Calculated properties

LaCuGa₃ (space group I4̄m2)
functional: DFT (PBE)
DOS near EF (about ±0.2 eV): 0.272 states/eV per atom

CaGaGeH (space group P3m1)
functional: DFT (PBE)
remark: without LO-TO splitting
highest optical phonon frequency at Γ: 1152 cm^-1

BaCaCd4Sb4 (space group P2/m), +3% uniaxial strain along [010]
functional: PET-OMat-S (machine-learned potential)
V/N: 32.0 Å^3/atom

Ag₂CdGeSe₄ (space group I4̄2m)
functional: SevenNet-l3i5+D3(BJ) (machine-learned potential)
Voigt–Reuss–Hill shear modulus: 9.04 GPa
Hill Young's modulus EH: 25.64 GPa
C11: 58.16 GPa
C12: 50.39 GPa
C13: 47.38 GPa
C33: 63.43 GPa

Sc₂Ru₂AsP (space group P6̄)
functional: r²SCAN+rVV10
remark: doubtful: it includes the strain energy of another functional's geometry
formation energy from the elements: -1.15 eV atom⁻¹

ordered Ge₁.₅Si₁.₅N₄ (space group P6̄), [0001] axis strained uniaxially by +2%
functional: DFT (PBE)
average Poisson strain: -0.392 %

WV₃O₈ (space group Cmmm)
functional: SevenNet-l3i5 (machine-learned potential)
V/N: 11.0 Å^3/atom

RbSrInP₂ (space group P4̄m2)
functional: DFT (PBEsol)
remark: doubtful
mh* (harmonic average over directions): 3.709 m_e

AuSn₈Sb (space group C222)
functional: revTPSS
remark: doubtful: it includes the strain energy of another functional's geometry
formation energy from the elements: -0.06 eV atom⁻¹

ordered ZnS₀.₅Se₀.₅ (space group P3m1), -2.25% strain along the [0001] axis, no transverse cell relaxation
functional: DFT (PBEsol)
strain energy per atom: 4.860 meV atom⁻¹
σ (uniaxial, tension positive): -3.189 GPa

Ni2Cu3Al2 (space group R3m)
functional: DFT (PBE)
remark: doubtful: it includes the strain energy of another functional's geometry
formation energy from the elements: -0.12 eV atom⁻¹

CuAu-ordered GaP₀.₅As₀.₅
functional: GFN1-xTB (tight binding)
remark: without LO-TO splitting
highest optical phonon frequency at Γ: 296 cm^-1

Na3Ba3BiP2 (space group P-6)
functional: DFT (PBEsol)
electron effective mass m*: 0.21 m_e

TiMo (space group Cmmm), [010] axis strained uniaxially by -1.6%
functional: DFT (PBE)
remark: without LO-TO splitting
highest optical phonon frequency at Γ: 230 cm^-1

ZnO (zinc monoxide) (space group P4₂/mnm)
functional: PET-MAD-S 1.6 (machine-learned potential)
Voigt–Reuss–Hill shear modulus: 34.46 GPa
Hill Young's modulus EH: 95.42 GPa
C11: 157.6 GPa
C12: 107.4 GPa
C13: 127.5 GPa
C33: 245.5 GPa
observed: ZnO (P63mc): Young's modulus = 123.5 GPa (ceramic, pore-free); ZnO (zincite, P63mc): shear modulus = 44.2 GPa (polycrystal, 298 K, 99% dense, ultrasonic interferometry)

ordered PbSe₀.₅Te₀.₅ (space group R3̄m), +1% equibiaxial strain in (0001)
functional: GFN1-xTB (tight binding)
lowest optical-branch frequency at the BZ center (negative for an imaginary mode): -52.05 cm^-1

AgAu₃Cu₂Sn₂ (space group Pm), +3% equibiaxial strain in (001)
functional: PET-MAD-S 1.6 (machine-learned potential)
V/N: 18.1 Å^3/atom

3R beta-indium sesquiselenide
functional: PBE+D3(BJ)
V/N: 24.9 Å^3/atom
observed: volume = 27.85 Å³/atom (diffraction)

In₂AlN₃ (space group C2/m), cell parameters taken from Y₂AlN₃
functional: DFT (PBE)
DOS near EF (about ±0.4 eV): 0.049 states/eV per atom

GaAl₂AsSb₂ (space group P3m1)
functional: PET-OMAD-S (machine-learned potential)
C44: 25.56 GPa
ν_VRH: 0.270
HV (empirical estimate): 4.433 GPa
polycrystalline longitudinal sound velocity: 4.515 km/s
S-wave velocity of the polycrystalline material: 2.535 km/s
elastic Debye temperature θD: 280.7 K

In2Al3P5 (space group Imm2), +2% biaxial strain in the (100) plane, other dimensions held
functional: DFT (PBE)
computed lowest direct band-gap energy E_dir: 1.302 eV

ZrTiSnSe₆, nanosheet, +1.2% in-plane biaxial strain
functional: MACE-MPA-0 (machine-learned potential)
strain energy per atom: 2.418 meV atom⁻¹
mean in-plane 2D stress (positive = tensile): 0.753 N/m

ordered Hf₀.₅Ti₀.₅Si (space group P2₁/m)
functional: DFT-LDA
DOS near EF (about ±0.2 eV): 0.284 states/eV per atom

CuS (copper(II) sulphide) (space group P4₂/mmc)
functional: DFT (PBEsol)
lowest optical-branch frequency at the BZ center (negative for an imaginary mode): 124.5 cm^-1

ZnGeBr₆, nanosheet, cell parameters taken from CdGeBr₆
functional: r2SCAN meta-GGA
computed lowest direct band-gap energy E_dir: 1.917 eV

Ba₂NiCo₂O₆ (space group R3̄m)
functional: PBE+U
formation energy from the elements: -1.90 eV atom⁻¹

Zr₃Ta₃Ga₄ (space group Amm2)
functional: DFT (PBE)
V/N: 18.2 Å^3/atom

PbSnS₃ (space group R3m), +0.8% equibiaxial strain in (0001)
functional: rev-vdW-DF2
remark: doubtful: the average over energy may be far from the value at the Fermi level itself, and can even change the other way
DOS near EF (about ±0.2 eV): 0.165 states/eV per atom

Ba2FeNbO6 (space group P4/mmm), +1.5% biaxial strain in the (001) plane
functional: MACE-MPA-0 (machine-learned potential)
strain energy per atom: 4.771 meV atom⁻¹
mean biaxial stress (tension positive): 3.569 GPa

CdMg3Se2Te2 (space group Pm)
functional: HSE06@PBE
computed lowest direct band-gap energy E_dir: 1.991 eV

gamma-indium(II) selenide (space group R3m), +0.5% equibiaxial strain in (0001)
functional: PBE+D3(BJ)
remark: without LO-TO splitting
highest optical phonon frequency at Γ: 220 cm^-1
observed: unstrained InSe (gamma (layered), R3m): highest zone-centre phonon = 227 cm⁻¹ (Raman)

rock-salt silver monochloride
functional: GFN1-xTB (tight binding)
electron effective mass m*: 0.74 m_e
observed: electron mass = 0.431 m_e (polaron mass, low temperature, cyclotron resonance)